Computed values

formula; space group; system; functional; remark; result; expt.
TiPdSi2; Pmc21; +2% biaxial strain in the (010) plane, other dimensions held; PET-MAD-S 1.6 (machine-learned potential); -; "E_strained − E_unstrained 10.21 meV per atom; average of the two in-plane principal stresses (tension taken as positive) 5.368 GPa"; -
hexagonal NiCoMn₂Ge₂; No. 187; -; MACE-MPA-0 (machine-learned potential); -; average volume per atom 12.8 Å^3/atom; -
KNaHI; P4mm; -; GGA-PBE; without LO-TO splitting; highest-frequency Γ mode without LO–TO splitting 756 cm-1; -
rhombohedral SnHg₅; No. 155; -; GGA-PBE; -; average volume per atom 26.8 Å^3/atom; -
ZrTi3Si4; Pm; +2.4% biaxial strain in the (100) plane; GGA-PBE; -; "cell parameter a 5.036 Å; b-axis lattice constant 3.776 Å; cell length c 6.834 Å; ρ 4.436 g/cc; average nearest-neighbor distance ⟨d_NN⟩ 2.540 Å; minimum distance from Si to its nearest neighbors 2.446 Å"; -
hexagonal HfSi₂; No. 181; -; GGA-PBE; -; bulk modulus 138 GPa; -
orthorhombic ZnHg₂PbTe₄; No. 25; -0.5% (001) biaxial strain; HSE06; -; theoretical energy band gap 0.63 eV; -
monoclinic Ga₄EuCsH₄; No. 10; -; r²SCAN; -; magnetic moment per atom 0.67 Bohr magnetons per atom; -
rhombohedral ordered PbSe₀.₂Te₀.₈; No. 166; -1.5% [11-20] uniaxial strain; LAK; doubtful; hole effective mass m_h* harmonically averaged over directions 0.119 m0; -
monoclinic K₄P₃I₃; No. 8; -; PET-OMAD-S (machine-learned potential); -; ΔH_f -0.75 eV atom⁻¹; -
orthorhombic ordered Ti₀.₅Zr₀.₅O₂; No. 65; at 5 gigapascals; GGA-PBEsol; -; "G_Hill 99.96 GPa; VRH Young's modulus 263.7 GPa"; Ti0.5Zr0.5O2 (alloy, Pbcn): Young's modulus 161 GPa (impulse excitation on ceramics of several porosities)
tetragonal SnMgO₂; No. 99; at 2 gigapascals; PBE+D3(BJ); -; volume change -7.739 %; -
Sb2S3; -; sheet, +1% biaxial strain in its plane; GGA-PBEsol; -; valence band maximum below the vacuum level 5.85 eV; -
monoclinic Ga₁₀NiLu₃; No. 8; -; GGA-PBE; -; ΔH_f -0.44 eV atom⁻¹; -
monoclinic Ti₃SiO₈; No. 12; -; GFN1-xTB (tight binding); doubtful; m_e* 1.63 m0; -
MoSSe; -; two-dimensional (2D) nanosheet, uniaxial strain of +0.75% in the sheet plane, transverse to the shortest primitive vector; GGA-PBEsol; -; theoretical energy band gap 1.66 eV; -